DFT results

Task: estimate the MS2 result for Pb₂SnTeO₄Br₂ in Amm2 (remark: doubtful: it includes the strain energy of another functional's geometry).
Answer: formation energy -1.3 eV per atom

Q: What does r²SCAN give for Cs4Ca2Cl4IBr3 in Amm2?
A: The cell volume per atom is 39 Å3/atom.

Task: estimate the r²SCAN result for the (112̄0) surface plane of SrAs in P6̄m2 (film thickness 9.6 Å).
Answer: mean distance to the closest neighbouring atom 2.772 Å, film thickness measured between the outermost atomic centers 7.122 Å and shortest interatomic distance d_min 2.481 Å

Q: What does PET-OMAD-S (machine-learned potential) give for La₈Cd₅MgGe₂ in I4/mmm?
A: The highest zone-center phonon frequency of the computed cell is 184.3 cm⁻¹ and the energy relative to the composition-weighted average of Mg₃La₄Ge and Cd₃La₄Ge in their P4/mmm forms is -0.402 meV per atom.

Task: estimate the r2SCAN+SOC result for the (101) surface plane of ZnPt₅Ta₄ in P4/mmm (film thickness 11.1 Å).
Answer: electron work function 4.5 eV

Q: What does r2SCAN+rVV10 give for a substitutional Ge impurity at the In site in SnInBaH in P3m1 (sublattice concentration 1/9) (remark: doubtful)?
A: The energy of substitution is 0.8 eV.

Q: What does r²SCAN give for Zn substituting for Si in CaRh2GaSi in I4mm (1 in 5)?
A: The energy of substitution is 1.6 eV.

Task: estimate the WC result for Pt₃Nb₂ in Fmmm.
Answer: DOS near E_F (about ±0.4 eV) 0.632 states/eV per atom

Q: What does GGA-PBEsol give for the (001) surface plane of GaK in Pnma (film thickness 12.7 Å)?
A: The mean distance to the closest neighbouring atom is 2.911 Å, the film thickness measured between the outermost atomic centers is 10.44 Å and the shortest interatomic distance d_min is 2.416 Å.

Task: estimate the WC result for Sb₄SiSe₄S₄ in Imm2 (remark: doubtful).
Answer: directional harmonic mean hole mass ⟨1/m_h*⟩⁻¹ 0.539 m0

Task: estimate the r²SCAN result for the (110) surface plane of PdCoAs₆ in C2/m (film thickness 8.9 Å).
Answer: DOS near E_F (about ±0.2 eV) 0.298 states/eV per atom

Task: estimate the HSE result for a substitutional vanadium impurity at the Ag site in chalcopyrite silver aluminum diselenide (x_V = 10%).
Answer: computed largest E_g near the Fermi energy 0.981 eV, computed HOMO-LUMO gap 0.520 eV, cell spin magnetic moment 4 μ_B and largest on-site spin moment 3.080 μ_B
As measured, undoped AgAlSe2 (I-42d) has a band gap of 2.55 eV.

Task: estimate the HSEsol result for the (010) surface plane of LiPoO₂Br in P2₁/m (film thickness 4.1 Å).
Answer: computed band-gap energy 3.8 eV

Task: estimate the r2SCAN+SOC result for the (100) surface of ZrRu2Si2 in I4/mmm (8.1 Å film).
Answer: DOS near E_F (about ±0.2 eV) 0.565 states/eV per atom

Q: What does rev-vdW-DF2 give for SnHfS₂Se₂ in P3̄m1?
A: The computed HOMO-LUMO gap is 0.103 eV.

Q: What does LDA give for Sn3AsTe2 in I4/mmm?
A: The lowest optical phonon frequency at Γ (imaginary shown as negative) is -44.23 cm⁻¹.